crystal; symmetry; system; method; remark; result; measured
AgAl(10-11); R-3m; t_film = 10.2 Å; MACE-MPA-0 (machine-learned potential); -; surface energy per unit area 0.79 J/m2; -
CdZnSe2; R3m; (11-20) surface, 6.2 Å film; HSE06@PBE; -; calculated energy band gap 2.55 eV; bulk CdZnSe2 (alloy, F-43m): band gap = 2.1 eV (experimental value quoted from Adachi's 2009 compilation)
Cs2NO8I; I-4m2; -; r2SCAN meta-GGA; doubtful: the average over energy may be far from the value at the Fermi level itself, and can even change the other way; electronic DOS in a window of about ±0.4 eV centered on the Fermi energy 0.640 states/eV per atom; -
L12 PdPt3; -; -; r2SCAN meta-GGA; -; "Γ-point frequency of the computational cell's topmost phonon branch 203.8 cm-1; ΔE_mix vs. Fm-3m Pd and Fm-3m Pt -33.09 meV atom⁻¹"; -
niobium(IV) selenide (NbSe2); P63/mmc; 2D form, 4 monolayers; r2SCAN+D3(BJ)-ATM; -; electronic DOS in a window of about ±0.2 eV centered on the Fermi energy 0.885 states/eV per atom; -
ScCu2InO4; P-3m1; with -1% equibiaxial strain applied parallel to (0001); HSE03; -; "calculated largest eigenvalue gap in the neighborhood of the Fermi level 1.951 eV; calculated HOMO-LUMO gap 1.951 eV"; -
fcc metallic silver(0 0 1); -; t_film = 8.1 Å; DFT (PBEsol); -; work function 4.36 eV; work function = 4.64 eV (fcc, single crystal, (001) face)
Ti2CN; R-3m; substitutional sulfur on the nitrogen site, site fraction 1/7; DFT (PBEsol); -; substitutional energy 2.27 eV; -
Mg3Zn2O5; Immm; (001) surface, 15.0 Å film; PBE+D3(BJ); -; calculated direct gap E_g,dir 1.350 eV; -
Sn2SeSTe2; -; 2D form; PBE+D3(BJ); -; "electronic DOS in a window of about ±0.4 eV centered on the Fermi energy 0.287 states/eV per atom; enthalpy of mixing from the two-dimensional end members SnSeTe and SnSTe of the same structure type 1.128 meV atom⁻¹"; -
tetragonal diplatinum silicide(1 0 0); -; t_film = 9.8 Å; DFT (PBEsol); -; work function 5.30 eV; Pt2Si (I4/mmm): work function = 5.6 eV (approximate mid-value of reported values)
SbGa2AlP4; C2; -; r2SCAN meta-GGA; -; "cell length a 8.888 Å; lattice parameter b 9.950 Å; c-axis lattice parameter 3.868 Å; density 4.001 g/cm^3; mean nearest-neighbor separation 2.384 Å; average nearest-neighbor distance around Sb (CN = 4) 2.635 Å"; -
Zn6Se2STe3; P31m; -; WC; -; "orientationally averaged effective hole mass (harmonic average) 0.249 mₑ; G_H 24.39 GPa; VRH Young's modulus 65.18 GPa; Γ-point frequency of the computational cell's topmost phonon branch 326.2 cm-1; ΔE_mix vs. P3m1 Zn2SeTe and P3m1 Zn2STe -3.095 meV atom⁻¹"; -
lutetium orthotantalate (LuTaO4); Pc; (0 1 0)-oriented surface, t_film = 15.1 Å; HSE06 hybrid DFT; -; electron affinity χ 3.02 eV; -
Ga3PAsSb(11-20); P3m1; t_film = 4.1 Å; SevenNet-0 (machine-learned potential); -; surface energy per unit area 0.37 J/m2; -
Hf3ZrTe3S2Se3; Cm; -; PBE+D3(BJ); -; ΔE_mix vs. Cm Hf3ZrS5Se3 and Cm Hf3ZrTe5Se3 4.250 meV atom⁻¹; -